Compound  Space group  Case  Functional  Result  measured
Cd2SnO4 (dicadmium stannate)  Pbam  -  PET-OMat-S (machine-learned potential)  directionally averaged lattice thermal conductivity κ_L at room temperature 4.643 W m-1 K-1; average lattice thermal conductivity of the isotopically pure crystal at room temperature 4.683 W m-1 K-1  -
calcite-type zinc(II) carbonate  -  (11-20) plane strained biaxially by -1%  PET-MAD-S 1.6 (machine-learned potential)  directionally averaged lattice thermal conductivity κ_L at room temperature 5.343 W m-1 K-1; κ_L perpendicular to c at room temperature 5.188 W m-1 K-1; κ_L along the c axis at room temperature 5.654 W m-1 K-1; average lattice thermal conductivity of the isotopically pure crystal at room temperature 5.424 W m-1 K-1  ZnCO3 (R-3c): thermal conductivity = 3.31 W/(m K) (polycrystal, 99% dense, 308 K, measured on a machined disk); unstrained ZnCO3 (smithsonite, R-3c): thermal conductivity = 2.56 W/(m K) (298 K)